DFT results

Experimentally, AlP (F-43m) has a band gap of 2.52 eV. Within WC, zinc blende aluminum phosphide is found to have a calculated Eg of 1.46 eV.

Within DFT (LDA), SbF3 (Fm-3m) (remark: without LO-TO splitting) is found to have a highest Γ-point phonon frequency of 373 cm⁻¹.

Within DFT-PBE, the niobium vanadium oxide Nb3VO8 (Cmmm) is found to have an a-axis length of 6.782 Å, a unit-cell parameter b of 6.848 Å, a lattice parameter c of 6.003 Å, a crystallographic density Dx of 5.451 g/cm3 and a ⟨dNN⟩ of 2.014 Å.

Within DFT-PBEsol, ordered Mg0.875Zn0.125Se (Cmmm) (remark: doubtful) is found to have a mean high-frequency relative permittivity of 7.284 and an orientationally averaged refractive index in the long-wavelength limit of 2.699.

Within DFT-r2SCAN, Ba3HfTi2O9 (P4/mmm) is found to have an atomic volume of 13.4 Å³/atom.

Within GFN1-xTB (tight binding), the titanium molybdenum selenide TiMoSe4 (P-6m2) ([0001] axis strained uniaxially by +1%) (remark: doubtful: it relaxed to a cell whose proportions differ from the given one's by over 8%) is found to have an atomic volume of 20.0 Å³/atom.

Experimentally, TaCo2 (Fd-3m) has a = 6.72 Å (MgCu2 type (C15)). Experimentally, TaCo2 (α, MgZn2 type, P63/mmc) has a density of 12.73 g/cm³ (X-ray density, X-ray diffraction). C15 TaCo2 was studied in DFT-PBE, where its crystallographic density Dx equals 13.01 g/cm3, its ⟨dNN⟩ equals 2.517 Å, its a-axis length equals 6.733 Å and its average distance from the Co site to its 6 nearest neighbors equals 2.380 Å.

Within PET-OMat-S (machine-learned potential), the Co-Ni compound CoNi (R-3m) is found to have an E − E(P4/nmm) of 4.07 meV per atom.

Within mBJ, the manganese cadmium telluride MnCdTe2 (R3m) (ferromagnetic (10-11) sheets with alternating magnetization) is found to have a highest spin magnetic moment among all atomic sites of 4.267 μB.

In experiments on BiFeO3 (R3c) at ambient pressure, the volume is 12.48 Å³/atom (diffraction). Within DFT-PBE, rhombohedral bismuth ferrite (under 5 GPa) is found to have an atomic volume of 12.3 Å³/atom.

Within DFT-PBE, the yttrium scandium gallium nitride YScGaN3 (P3m1) is found to have a CBM effective mass of 0.36 m0.

Ga3P2As (Imm2) was studied in DFT-r2SCAN, where its G_VRH equals 54.39 GPa, its Hill-averaged Young's modulus equals 133.8 GPa, its νH equals 0.230, its empirically estimated Vickers hardness equals 8.213 GPa and its longitudinal wave speed cL in a polycrystal equals 5.835 km s⁻¹.

Within DFT-PBE, the Ag-Cu-Ni-Sn compound AgCu4NiSn2 (Amm2) (+1% equibiaxial strain in (100), other strain components zero) is found to have a density of states within about 0.2 eV of the Fermi energy of 0.393 states/eV per atom.

A sheet of WSSe (+2% uniaxial strain in its plane, at right angles to a shortest lattice vector) was studied in DFT-PBEsol, where its harmonic average of the effective mass of holes over crystal directions equals 0.419 m0, its ΔE vs. the undeformed cell equals 4.635 meV per atom and its in-plane uniaxial stress (+ tensile, − compressive) equals 2.520 N/m.

Within optB88-vdW, ordered Si2Ge0.5Sn0.5C (Pm) is found to have a density of states within about 0.2 eV of the Fermi energy of 0.169 states/eV per atom.

ordered Ba0.75Sr0.25CrO3 (Pmmm) was studied in PBE+U, where its heat of formation equals -2.53 eV per atom.